GGA-PBE run on rhombohedral GeS₃Sn₄Te₂ [#160], under biaxial strain of +1% in the (0001) plane, other dimensions fixed (remark: doubtful: the gap is so narrow that the bands may be crossed or inverted) finished: calculated band gap = 0.13 eV
LDA run on rhombohedral titanium niobium tantalum carbide (Ti₂NbTa₂C₅) [#160], uniaxially strained by -3% along [11̄00] finished: calculated band gap = 0.00 eV
GW (G₀W₀@PBE) run on orthorhombic BiO₄Sb [#65], uniaxially strained by +0.8% along [001] finished: calculated band gap = 1.63 eV
HSE run on trigonal BeCd₂S₂Se [#156] finished: calculated band gap = 1.85 eV
PW91 run on monoclinic titanium iron oxide (Ti₄Fe₂O) [#12] (remark: doubtful) finished: calculated band gap = 0.00 eV
revPBE run on monoclinic CdGe₃Mg₂O₆ [#8] finished: calculated band gap = 1.20 eV
GGA-PBEsol run on orthorhombic SrHg intermetallic [#63], same cell size and shape as SrPb finished: calculated band gap = 0.00 eV
LDA run on trigonal ordered InSe₀.₇₅S₀.₂₅ [#156], (0001)-plane biaxial strain: -2.4% finished: calculated band gap = 0.57 eV
AM05+SOC run on CaC2-type C₂La finished: calculated band gap = 0.00 eV; vs lab value: band gap = 0 eV (a metal, no gap)
LDA run on trigonal Hg₂O₅Sb₂ [#164] finished: calculated band gap = 0.00 eV
revTPSS run on orthorhombic GeHf₂O₈Zr [#25] finished: calculated band gap = 1.12 eV
LDA run on tetragonal BLiO₄Si [#82], same cell size and shape as LiBGeO₄ finished: calculated band gap = 5.93 eV
GFN1-xTB (tight binding) run on monoclinic titanium tin oxide (Ti₃SnO₈) [#12], (001)-plane biaxial strain: -1.2% finished: calculated band gap = 1.52 eV
optB88-vdW run on orthorhombic molybdenum carbide (MoC) [#63] finished: calculated band gap = 0.00 eV; vs lab value: MoC (NaCl type, Fm-3m): band gap = 0 eV (a metal, no gap)
PBE0 run on monoclinic niobium bromide (NbBr₄) [#12], (100)-plane biaxial strain: +1.5% finished: calculated band gap = 2.48 eV
HSE run on trigonal Bi₂Mg₃ finished: calculated band gap = 0.17 eV; vs lab value: Bi2Mg3 (amorphous): band gap = 0.15 eV (film)